Simulation summary

When HfGeSi2O8 [Pmmm] (uniaxial [100] strain of +2.4%) is calculated with HSE06@PBE, the calculated Eg (direct) is 3.441 eV. When ZnPtSr [Ima2] is calculated with PBE, the V/N is 22.7 Å³/atom. When Sn2TiSSe5 [P3m1] (uniaxial strain ∥ [11-20]: +3%, transverse dimensions constant) is calculated with r2SCAN+D3(BJ), the distance from Se to its farthest first-shell neighbor is 2.710 angstrom. We ran PBE+D3 on rock-salt CdO (remark: doubtful) and found that its density of states N(E) averaged over approximately EF ± 0.4 eV is 0.045 states/eV per atom. We ran PBE on NbCr2CN2 [P3m1] and found that its enthalpy of formation is -0.42 eV/atom. When WS3 [Pm-3m] is calculated with PBE, the bulk modulus B is 96 GPa. When ZrO2 [Pca21] (+2% isotropic strain within the (001) plane) is calculated with PET-MAD-S 1.6 (machine-learned potential), the V/N is 11.7 Å³/atom. In the lab, unstrained ZrO2 (Pca21) shows a volume of 11.28 Å³/atom (diffraction). When K2ClBr [P4/mmm] (at p = 4.5 GPa) is calculated with PET-MAD-S 1.6+D3(BJ) (machine-learned potential), the V/N is 27.7 Å³/atom. When TiZrN2 [P4/mmm] (+1.2% isotropic strain within the (001) plane) is calculated with PBE, the εzz (z normal to the (001) plane) is -0.602 %. When MoVN2 [P-6m2] is calculated with PBEsol, the D_calc is 8.000 g/cm^3, the mean distance to the closest neighbouring atom is 2.082 angstrom, the unit-cell parameter a is 2.827 angstrom, the unit cell dimension c is 5.245 angstrom and the mean bond length between the V site and its 6 nearest neighbours is 2.070 angstrom. When Ba2Ca3As2O2 [I4/mmm] is calculated with PET-OMat-S (machine-learned potential), the stiffness matrix element C44 is 19.61 GPa, the Poisson's ratio (Hill) is 0.243, the vL (polycrystal) is 4.319 km/s, the transverse wave speed cT in a polycrystalline solid is 2.517 km/s and the Debye temperature (elastic) is 282.9 K. We ran PET-OMat-S (machine-learned potential) on ZnY2P2Br2 [R3m] and found that its bulk modulus B is 34 GPa.